PBE gives ReB2-type tungsten diboride (space group P63/mmc) a bulk modulus B0 of 311 GPa.
r2SCAN predicts that orthorhombic manganese tetraboride (MnB4) (space group Pnnm) has a bulk modulus B0 of 280 GPa. When MnB4 (monoclinic, Peierls-distorted, P21/c) is measured, the bulk modulus is 254 GPa (synchrotron powder X-ray diffraction in diamond anvil cell).
r2SCAN predicts that ThP7 (space group P212121) has a bulk modulus B0 of 85 GPa.
r2SCAN+rVV10 predicts that trigonal BaV3S6Cl2 (space group P321) has a bulk modulus B0 of 29 GPa.
PBE predicts that orthorhombic HfFeP (space group Pnma) has a bulk modulus B0 of 212 GPa.
r2SCAN predicts that cubic PdBe5 (space group F-43m) has a bulk modulus B0 of 152 GPa.
r2SCAN predicts that Heusler MgPd2Sb has a bulk modulus B0 of 119 GPa.
r2SCAN predicts that orthorhombic copper strontium tin selenide (SrCu2SnSe4) (space group Ama2) has a bulk modulus B0 of 43 GPa.
r2SCAN predicts that cubic Li2PdSi (space group F-43m) has a bulk modulus B0 of 90 GPa.
r2SCAN gives cubic Ta2VRe (space group Fm-3m) (non-spin-polarized) a bulk modulus B0 of 249 GPa.
r2SCAN predicts that cubic ScAgSn (space group F-43m) (non-spin-polarized) has a bulk modulus B0 of 85 GPa.
r2SCAN gives tetragonal EuWN2H (space group P4/mmm) a bulk modulus B0 of 199 GPa.